| Crystal | Symmetry | Case | Functional | Volume per atom [Å^3/atom] | measured |
|---|---|---|---|---|---|
| hexagonal intermetallic ReIr3 | P63/mmc | - | optB86b-vdW | 14.4 | - |
| trigonal Sn7Ge3PbSi | P3m1 | under an applied pressure of 1.5 GPa | r²SCAN | 30.3 | - |
| PdCl4 | I41md | - | PBEsol | 21.8 | - |
| orthorhombic GaAl2As3 (gallium aluminum arsenide) | Imm2 | - | PBEsol | 23.0 | - |
| tetragonal Cd4GeS5 | I4/mmm | - | HSE06 | 20.2 | - |
| monoclinic ordered In0.5Al0.5GaO3 | Cm | - | r²SCAN | 11.0 | - |
| monoclinic intermetallic AgAl5 | P2/m | - | PBEsol | 16.3 | - |
| tetragonal ordered In0.5Ga0.5As0.5P0.5 | P-4m2 | - | r²SCAN | 24.2 | - |
| monoclinic intermetallic MgHg3RhNi | C2/m | under an applied pressure of 4 GPa | PBEsol | 18.9 | - |
| orthorhombic manganese monoxide | Cmc21 | - | r²SCAN | 12.8 | MnO (Fm-3m): volume 11.02 Å³/atom (diffraction) |
| rhombohedral ordered Cd0.2Hg0.4Zn0.4S | R3m | - | Stillinger-Weber (force field) | 22.8 | - |
| orthorhombic nickel monosilicide | Pmmn | - | HSE06 | 11.3 | NiSi (Pnma): volume 12.15 Å³/atom (diffraction) |
| orthorhombic YWN3 (yttrium tungsten nitride) | Ama2 | - | r²SCAN | 14.8 | - |
| hexagonal TiVP (titanium vanadium phosphide) | P-62m | - | PBEsol | 13.2 | - |
| monoclinic Zr6ScGa2P3 (zirconium scandium gallium phosphide) | C2/m | - | PBEsol | 19.7 | - |
| TiWVC3 | P3m1 | +0.5% biaxial strain in the (10-10) plane | PET-OMAD-S (machine-learned potential) | 9.7 | - |